Simulation summary

According to PBEsol, trigonal CdSnSb₂ in P3m1, trigonal (+3% uniaxial strain along [0001]) has a DOS within ~0.2 eV of EF of 0.299 states/eV per atom, an energy difference ΔE with respect to the unstrained lattice of 4.432 meV per atom and a uniaxial stress (tension positive) of 1.687 GPa.
At the RPBE level, orthorhombic ZnScZr₂ in Pmm2, orthorhombic (at 6 GPa) shows a DOS within ~0.2 eV of EF of 0.981 states/eV per atom.
According to PBE, cubic RuSi₂ in Fm-3m, cubic has a DOS within ~0.2 eV of EF of 0.759 states/eV per atom and an avg. Fermi velocity vF of 5.613 10⁵ m/s.
According to LDA, an atomically thin sheet of ordered VS₁.₅Se₀.₅ has a DOS within ~0.2 eV of EF of 0.924 states/eV per atom, a spin polarization ratio near the Fermi energy of -11.41 % and a largest atomic spin magnetic moment of 0.323 μB.
According to PBE, tetragonal Zr₄CSb₄ in I4/mmm, tetragonal has a DOS within ~0.2 eV of EF of 0.784 states/eV per atom.
According to LAK, trigonal RuNi₂Al₆ in P-3m1, trigonal has a DOS within ~0.2 eV of EF of 0.489 states/eV per atom.
At the LDA level, L12 scandium trialuminide shows a DOS within ~0.2 eV of EF of 0.316 states/eV per atom and an avg. Fermi velocity vF of 7.331 10⁵ m/s.
According to MS2, Heusler MnPd₂Sb in Fm-3m, cubic has a DOS within ~0.2 eV of EF of 0.369 states/eV per atom, an avg. Fermi velocity vF of 6.110 10⁵ m/s, a spin polarization ratio near the Fermi energy of -7.96 % and a largest atomic spin magnetic moment of 4.075 μB. As measured, it has an ordered moment of 4.4 μB (for Mn, magnetic and neutron diffraction study).
According to PBEsol, orthorhombic TiSiC₂ in Pmm2, orthorhombic has a DOS within ~0.2 eV of EF of 0.397 states/eV per atom and an avg. Fermi velocity vF of 4.712 10⁵ m/s.
According to optB88-vdW, cubic ordered Hf₀.₇₅Ti₀.₂₅N in Pm-3m, cubic has a DOS within ~0.2 eV of EF of 0.394 states/eV per atom.
At the LDA level, cubic titanium (Ti) in Im-3m, cubic shows a DOS within ~0.2 eV of EF of 2.016 states/eV per atom, an avg. Fermi velocity vF of 3.313 10⁵ m/s, a C11 of 108.5 GPa, a C12 of 124.6 GPa and a C44 of 33.71 GPa.
According to PBEsol, rhombohedral Ta₄MoC₅ in R-3m, rhombohedral (+0.75% biaxial strain in the (10-10) plane) has a DOS within ~0.2 eV of EF of 0.361 states/eV per atom, an energy difference ΔE with respect to the unstrained lattice of 2.390 meV per atom and an average in-plane stress (tensile positive) of 4.931 GPa.
At the PW91 level, CrB-type ZrNi shows a DOS within ~0.2 eV of EF of 0.721 states/eV per atom and an avg. Fermi velocity vF of 3.150 10⁵ m/s.
According to LAK, GdCuInO4 in I4mm (remark: doubtful) has a DOS within ~0.2 eV of EF of 0.101 states/eV per atom and a spin polarization ratio near the Fermi energy of -10.19 %.
At the PBE+D3(BJ) level, rhombohedral PbSiSb₂ in R3m, rhombohedral shows a DOS within ~0.2 eV of EF of 0.308 states/eV per atom and an avg. Fermi velocity vF of 5.367 10⁵ m/s.
According to WC, ZrTiWSi6 in P2 has a DOS within ~0.2 eV of EF of 0.256 states/eV per atom.
According to PBE, hexagonal CoAg in P-6m2, hexagonal (-1% uniaxial strain along [11-20]) has a DOS within ~0.2 eV of EF of 0.977 states/eV per atom, an avg. Fermi velocity vF of 3.443 10⁵ m/s, a spin polarization ratio near the Fermi energy of -69.78 %, a largest atomic spin magnetic moment of 1.817 μB, an energy difference ΔE with respect to the unstrained lattice of 0.822 meV per atom and a uniaxial stress (tension positive) of -1.741 GPa.
At the SCAN level, TiCoCuAl in P4mm shows a DOS within ~0.2 eV of EF of 0.621 states/eV per atom and an avg. Fermi velocity vF of 3.121 10⁵ m/s.
At the PBE level, monoclinic ordered IrGe₀.₂₅Si₀.₇₅ in Pm, monoclinic shows a DOS within ~0.2 eV of EF of 0.482 states/eV per atom.
At the PBE+D3 level, β-Sn in I41/amd shows a DOS within ~0.2 eV of EF of 0.466 states/eV per atom and an avg. Fermi velocity vF of 12.91 10⁵ m/s.
According to PBE, rhombohedral Pt₃IrAl₄ in R3, rhombohedral (+2% uniaxial strain along [0001]) has a DOS within ~0.2 eV of EF of 0.474 states/eV per atom, an energy difference ΔE with respect to the unstrained lattice of 3.269 meV per atom and a uniaxial stress (tension positive) of 3.516 GPa.
At the PBEsol level, tetragonal InAuO in P4/mmm, tetragonal shows a DOS within ~0.2 eV of EF of 0.347 states/eV per atom and an avg. Fermi velocity vF of 6.089 10⁵ m/s.
At the PBE level, cubic Ti₄C₃N in Pm-3m, cubic (+3% uniaxial strain along [001], other dimensions held) shows a DOS within ~0.2 eV of EF of 0.226 states/eV per atom.
According to PBEsol, cubic InSrH₃ in Pm-3m, cubic has a DOS within ~0.2 eV of EF of 0.333 states/eV per atom.
At the SCAN level, TiMoRh3Co3 in P4mm (+1.6% biaxial strain in the (001) plane, other dimensions held) shows a DOS within ~0.2 eV of EF of 0.653 states/eV per atom.
At the LDA level, tetragonal BaCu₃Ga₄ in P4/mmm, tetragonal shows a DOS within ~0.2 eV of EF of 0.450 states/eV per atom.
At the LAK level, AgCuS in P4/nmm (remark: doubtful) shows a DOS within ~0.2 eV of EF of 0.033 states/eV per atom.
At the vdW-DF-cx level, δ-Pd₂Al₃ shows a DOS within ~0.2 eV of EF of 0.236 states/eV per atom.
At the PBE level, B2 CoFe (-2% biaxial strain in the (001) plane) shows a DOS within ~0.2 eV of EF of 0.740 states/eV per atom, an avg. Fermi velocity vF of 3.748 10⁵ m/s, a spin polarization ratio near the Fermi energy of -58.22 %, a largest atomic spin magnetic moment of 2.752 μB, an energy difference ΔE with respect to the unstrained lattice of 7.810 meV per atom and an average in-plane stress (tensile positive) of -4.992 GPa. Experimentally, unstrained CoFe (CuZn type, Pm-3m) has an ordered moment of 3 μB (for Fe, ordered state).
According to PBEsol, orthorhombic CoFe₃B₂ in Fmm2, orthorhombic has a DOS within ~0.2 eV of EF of 0.734 states/eV per atom, a spin polarization ratio near the Fermi energy of -19.79 % and a largest atomic spin magnetic moment of 2.033 μB.
At the PBEsol level, Ni₃Pb₂Se₂ shandite (-0.75% biaxial strain in the (10-10) plane) shows a DOS within ~0.2 eV of EF of 0.551 states/eV per atom, an energy difference ΔE with respect to the unstrained lattice of 0.668 meV per atom and an average in-plane stress (tensile positive) of -0.752 GPa.
According to PBE, rhombohedral ScBiFe₂O₆ in R3, rhombohedral (no spin) has a DOS within ~0.2 eV of EF of 0.878 states/eV per atom.